Calculated properties

At the PBEsol+SOC level, PtNi7 (Fm-3m) shows a magnetic moment of 0.59 Bohr magnetons per atom.
At the GGA-PBEsol level, BeCdZn2S4 (Amm2, No. 38) shows a cell volume per atom of 19.2 Å³/atom.
According to r²SCAN, Cu2In2SeSTe2 (C2, No. 5) has a highest Γ-point phonon frequency of the simulation cell of 272.5 cm^-1.
At the HSE level, Ti2Rh2AsP (P-4m2, No. 115) shows a cell volume per atom of 16.0 Å³/atom.
At the HSE06+D3(BJ) level, SiGe3S4Se4 (P1, No. 1) shows an incompressibility of 18 GPa.
According to PET-OMAD-S (machine-learned potential), Ta5VN6 (P-6) has a softest optical mode frequency at q = 0 (negative if unstable) of 156.1 cm^-1.
According to GGA-PBEsol, Cu2NiSiS3Te (Cm, No. 8) (remark: without LO-TO splitting) has a highest optical phonon frequency at Γ of 454 cm^-1.
According to GGA-PBEsol, BaPtTlSn2 (Imm2, No. 44) has a ΔEf of -0.61 eV atom⁻¹.
At the r²SCAN level, Ag3Al2GaS6 (P31m, No. 157) shows a ΔEf of -0.74 eV atom⁻¹.
As measured, YSeF (Pnma) has a volume of 21.28 Å³/atom (diffraction). At the GGA-PBEsol level, YSeF (P-6m2, No. 187) shows a cell volume per atom of 17.7 Å³/atom.
At the r²SCAN level, B2PSb (C2/m) shows a cell volume per atom of 12.9 Å³/atom.
In experiments on YNbO4 (I41/a), a = 5.186, c = 11.075 Å (scheelite type) and the density is 5.7 g/cm³ (fergusonite, tetragonal, natural mineral). According to r²SCAN, tetragonal YNbO4 (I41/a, No. 88) has an a of 5.198 angstrom, a cell parameter along the c axis of 10.98 angstrom, a crystal density of 5.502 g/cc and a ⟨dNN⟩ of 1.951 angstrom.